Benchmark for Bi4Te2S (R-3m)

Density
- expt.: 8.3 g/cm³ (joseite B, natural mineral)
- expt.: 8.44 g/cm³ (joséite-B)
- calculated, r2SCAN+D4: 8.06 g/cm³
- calculated, vdW-DF-cx: 8.39 g/cm³
- calculated, PBE: 7.88 g/cm³
- calculated, r2SCAN+D3(BJ): 8.145 g/cm³
- calculated, optB86b-vdW: 8.2 g/cm³
- calculated, rev-vdW-DF2: 8.15 g/cm³
- calculated, r2SCAN+rVV10: 8.15 g/cm³
- calculated, LDA: 8.69 g/cm³

Lattice constant c
- expt.: 40.75 Å (X-ray diffraction)
- expt.: 40.83 Å (joseite B)
- calculated, r2SCAN+D3(BJ): 42.05 Å

Lattice constant a
- expt.: 4.33 Å (X-ray diffraction)
- calculated, r2SCAN+D3(BJ): 4.342 Å